[GW (G₀W₀@HSE06)] orthorhombic CsCu2Br3 (Cmcm, orthorhombic): calculated bandgap = 3.54 eV; vs experimental value: optical gap 3.89 eV (powder, photoluminescence excitation peak at room temperature)